Simulation summary

When GeO2 (P42/mnm) is measured, the volume is 9.26 Å³/atom (diffraction). We ran DFT-PBEsol on β-quartz GeO₂ (remark: doubtful) and found that its volume is 16.4 Å³ per atom.
Experiment gives NiFe (P4/mmm) at ambient pressure a volume of 11.49 Å³/atom (diffraction). We ran DFT (LDA) on L10 NiFe in P4/mmm (at 15 GPa) and found that its volume is 9.8 Å³ per atom.
We ran DFT (r2SCAN) on Hf2 N4 Si1 in Fd3̄m (+2% (111) biaxial strain) and found that its volume is 11.8 Å³ per atom.
We ran DFT (LDA) on Mo1 Ni1 in P4/mmm and found that its volume is 12.4 Å³ per atom.
When Ag1 Al3 Co2 in P2/m is calculated with DFT (LDA), the volume is 12.7 Å³ per atom.
We ran MACE-MPA-0 (machine-learned potential) on Au3 Pd1 Th2 in P6̄m2 and found that its volume is 22.7 Å³ per atom.
We ran DFT-PBE on Ni1 Pd1 Si2 in Pmn2₁ and found that its volume is 13.7 Å³ per atom.
We ran PET-MAD-S 1.6 (machine-learned potential) on O6 Re1 W1 in P4/mmm (under 6 GPa) and found that its volume is 13.1 Å³ per atom.
We ran PBE+U on C4 Eu1 Re1 in Pbam and found that its volume is 11.1 Å³ per atom.
In experiments on PbTiO3 (P4mm), the volume is 12.66 Å³/atom (90 K, diffraction). We ran rev-vdW-DF2 on cubic PbTiO₃ and found that its volume is 12.2 Å³ per atom.
We ran RPBE on Mg3 P1 Sb1 in P3m1 (under 6 GPa) and found that its volume is 21.7 Å³ per atom.
When B1 Sb1 in F4̄3m is calculated with MACE-MPA-0+D3(BJ) (machine-learned potential), the volume is 18.3 Å³ per atom.
We ran DFT-PBEsol on LuYO3 in P3m1 (-1% biaxial strain in the (0001) plane) and found that its volume is 12.6 Å³ per atom.
We ran DFT-PBEsol on Al1 Ga1 O3 in R32 (-2% (0001) biaxial strain) and found that its volume is 8.9 Å³ per atom.
We ran DFT-PBE on ordered Ga₀.₇₅Al₀.₂₅P₀.₇₅Sb₀.₂₅ in Pmm2 and found that its volume is 23.1 Å³ per atom.
We ran DFT-PBEsol on Ag1 Cl6 Cs2 Y1 in Fm3̄m and found that its volume is 29.5 Å³ per atom.
When Al5 Nb1 in P6₃22 is calculated with PET-OMat-S (machine-learned potential), the volume is 16.3 Å³ per atom.
When F6 K1 Ta1 in P4₂/mcm is calculated with DFT-PBEsol, the volume is 17.0 Å³ per atom.
When ordered Sn₀.₅Ge₀.₁₂₅Si₀.₃₇₅ in R3m (-1% (0001) biaxial strain) is calculated with GFN1-xTB (tight binding), the volume is 27.5 Å³ per atom.
When S5 Ta1 V1 in I4mm is calculated with DFT-PBEsol, the volume is 30.9 Å³ per atom.
We ran MACE-MPA-0 (machine-learned potential) on Ni4 Pt2 Si3 in Amm2 (ε_[010] = +0.5%, uniaxial) and found that its volume is 12.7 Å³ per atom.
When GeSi3O8 in C2 is calculated with DFT (LDA), the volume is 12.9 Å³ per atom.
We ran SCAN on C3 Sn1 in P4̄m2 and found that its volume is 10.3 Å³ per atom.
When Li2NbOsO6 in R3 (-0.8% biaxial strain in the (0001) plane) is calculated with DFT-PBEsol (remark: doubtful), the volume is 10.2 Å³ per atom.